First-principles data

## tetragonal KLaRu$_{2}$O$_{6}$ [P4/mmm]
SevenNet-l3i5 (machine-learned potential) results
lowest optical phonon frequency at Γ (imaginary shown as negative): 41.07 1/cm

## V₃WCN₂ [Imm2]
PBEsol+DMFT results
computed band gap: 0.00 eV

## hexagonal Ta$_{4}$AuHgC$_{2}$ [P$\bar{6}$m2]
LAK results
average DOS within approximately ±0.2 eV of the Fermi level: 0.388 states/eV per atom

## cubic Mn$_{3}$Ge [Pm$\bar{3}$m]
r2SCAN results
remark: doubtful
B$_{0}$: 129 GPa
measured: Mn3Ge (hexagonal kagome, antiferromagnetic, P63/mmc): bulk modulus = 65.9 GPa (single crystal, 300 K, resonant ultrasound spectroscopy)